Simulation summary

Crystal & Space group & Case & experimental value & Theory & Remark & Result \\
\hline
Li$_8$VO$_6$ & R$\bar{3}$, #148 & - & - & TPSS & - & max. atomic spin moment m$_s$ 0.951 Bohr magnetons \\
MoC & P6$_3$/mmc, #194 & - & - & PBEsol+SOC & - & electronic density of states near the Fermi level (within about 0.2 eV) 0.351 states/eV per atom \\
MgZn3O4 & Cm & +5.4% shear strain between [010] and [100] & - & r²SCAN & - & average nearest-neighbor distance 1.967 Å; shortest Zn–neighbor distance in the first coordination shell 1.970 Å; maximum first-shell Zn–neighbour separation r$_{max}$ 1.995 Å \\
PbAsO$_3$ & Fm$\bar{3}$m, #225 & - & - & PBEsol & - & ΔE$_f$ -1.15 eV/atom \\
MgCoSn$_4$ & I4/mcm, #140 & - & - & PBE & - & max. atomic spin moment m$_s$ 0.000 Bohr magnetons \\
GaAlBSb$_3$ & C222$_1$, #20 & - & - & MACE-MPA-0 (machine-learned potential) & - & mean atomic volume 25.6 Å3/atom \\
TaNb$_2$C$_3$ & Cm, #8 & - & - & SevenNet-0 (machine-learned potential) & - & Debye characteristic temperature from elastic data 447.6 K \\
CaSe2 & I4/mmm & +3% uniaxial strain along [001] & - & PBE+D3(BJ) & - & strain averaged over the two transverse directions 0.022 % \\
eta2-AlCu & - & - & formation enthalpy -9.8 kcal/mol (298 K) & MACE-MPA-0 (machine-learned potential) & - & ΔE$_f$ -0.21 eV/atom \\
PbZnTe$_2$ & P$\bar{6}$m2, #187 & at 0.5 GPa & - & PET-MAD-S 1.6+D3(BJ) (machine-learned potential) & - & mean atomic volume 37.0 Å3/atom \\
SrNiCr$_3$O$_8$ & R$\bar{3}$m, #166 & - & - & PBE+U & - & a 5.882 Å; c-axis length 18.09 Å \\
In$_2$AsP & P$\bar{4}$m2, #115 & - & - & r2SCAN0+D4 & - & computed direct band gap 1.470 eV \\
K$_2$TaNbO$_6$ & P4mm, #99 & -1% biaxial strain in the (001) plane & - & vdW-DF-C09 & doubtful & effective mass of electrons 0.39 m0 \\
CoNi3V8 & Pm-3m & - & - & SevenNet-l3i5 (machine-learned potential) & - & mean atomic volume 14.1 Å3/atom \\
Ba$_2$SrTi$_3$O$_9$ & Cmmm, #65 & -1.5% biaxial strain in the (001) plane & - & PBEsol & - & energy difference ΔE with respect to the unstrained lattice 6.726 meV atom⁻¹; mean in-plane normal stress in the tension-positive convention -5.878 GPa \\
GaYN$_2$ & P3m1, #156 & - & - & HSE06@PBE & - & computed energy gap 1.84 eV \\
PdNiSi$_2$ & P4mm, #99 & - & - & PBEsol & - & a 3.220 Å; c-axis length 4.899 Å; mass per unit volume 7.235 g cm⁻³; average nearest-neighbor distance 2.361 Å; shortest Ni–neighbor distance in the first coordination shell 2.311 Å; maximum first-shell Ni–neighbour separation r$_{max}$ 2.785 Å \\
PdTe$_2$ & P$\bar{3}$m1, #164 & - & - & PBE & - & electronic density of states near the Fermi level (within about 0.2 eV) 0.497 states/eV per atom \\
cubic perovskite PbZrO$_3$ & - & - & - & PET-MAD-S 1.6 (machine-learned potential) & without LO-TO splitting & highest optical phonon frequency at Γ 551 cm^-1 \\
Mn4InAlB4 & Cmmm & spins ferromagnetic & - & WC & - & net magnetization 0.08 μB per atom \\
Ga$_2$TeSe & - & freestanding sheet & - & LDA & doubtful & ionization potential (IP) 5.19 eV \\
monoclinic CsHSO₄ & - & uniaxial strain ε = -1.6% along [100] & unstrained CsHSO4 (P21/c): volume 16.31 Å³/atom (diffraction) & PBEsol & - & mean atomic volume 16.1 Å3/atom \\
MgGeSn$_2$N$_4$ & C2, #5 & - & - & PBE+D3 & - & mean atomic volume 15.2 Å3/atom \\
Mn2CoNiGe2 & P-6m2 & - & - & PBEsol & - & ΔE$_f$ -0.23 eV/atom \\